Computed values

hexagonal lanthanum indate [#194]; GAM; direction-averaged optical dielectric constant: 4.410; long-wavelength refractive index n_∞ averaged over polarisation directions: 2.100; optical anisotropy Δn (n_e − n_o): -0.030
trigonal AlInMo2O8 [#164]; DFT-LDA; direction-averaged optical dielectric constant: 3.643; long-wavelength refractive index n_∞ averaged over polarisation directions: 1.909; optical anisotropy Δn (n_e − n_o): -0.087
hexagonal BaCdOPo [#186], under biaxial strain of +0.75% in the (10-10) plane; r²SCAN+D3(BJ)-ATM (remark: doubtful); direction-averaged optical dielectric constant: 6.432; long-wavelength refractive index n_∞ averaged over polarisation directions: 2.536
rhombohedral MgSe3Ti [#148], in the unit cell of MgSiSe3; r2SCAN meta-GGA (remark: doubtful); direction-averaged optical dielectric constant: 14.06; long-wavelength refractive index n_∞ averaged over polarisation directions: 3.750
cubic GaLiPtZr [#216]; r2SCAN meta-GGA; direction-averaged optical dielectric constant: 16.38; long-wavelength refractive index n_∞ averaged over polarisation directions: 4.047; optical anisotropy Δn (n_e − n_o): 0.000
zinc blende beryllium selenide [#216], external pressure of 20 GPa; DFT (PBEsol); direction-averaged optical dielectric constant: 6.443; long-wavelength refractive index n_∞ averaged over polarisation directions: 2.538; optical anisotropy Δn (n_e − n_o): 0.000; vs lab value: BeSe (F-43m) at ambient pressure: electronic permittivity = 6.1
orthorhombic Br3Cl3Cs2InNa [#42]; DFT (PBEsol); direction-averaged optical dielectric constant: 3.196; long-wavelength refractive index n_∞ averaged over polarisation directions: 1.788
K4H2SeSI2 [Pm]; r2SCAN meta-GGA; direction-averaged optical dielectric constant: 2.775; long-wavelength refractive index n_∞ averaged over polarisation directions: 1.666
KRb2Sc3Te6 [Cm]; DFT (PBEsol) (remark: doubtful); direction-averaged optical dielectric constant: 8.425; long-wavelength refractive index n_∞ averaged over polarisation directions: 2.902
monoclinic C3MgN6Zn2 [#12]; r2SCAN meta-GGA; direction-averaged optical dielectric constant: 4.030; long-wavelength refractive index n_∞ averaged over polarisation directions: 2.007
monoclinic Ag2KO3PS [#8]; GAM; direction-averaged optical dielectric constant: 4.072; long-wavelength refractive index n_∞ averaged over polarisation directions: 2.018
LN-type zinc metastannate, +0.75% uniaxial strain parallel to [0001]; DFT (PBEsol) (remark: doubtful); direction-averaged optical dielectric constant: 4.966; long-wavelength refractive index n_∞ averaged over polarisation directions: 2.228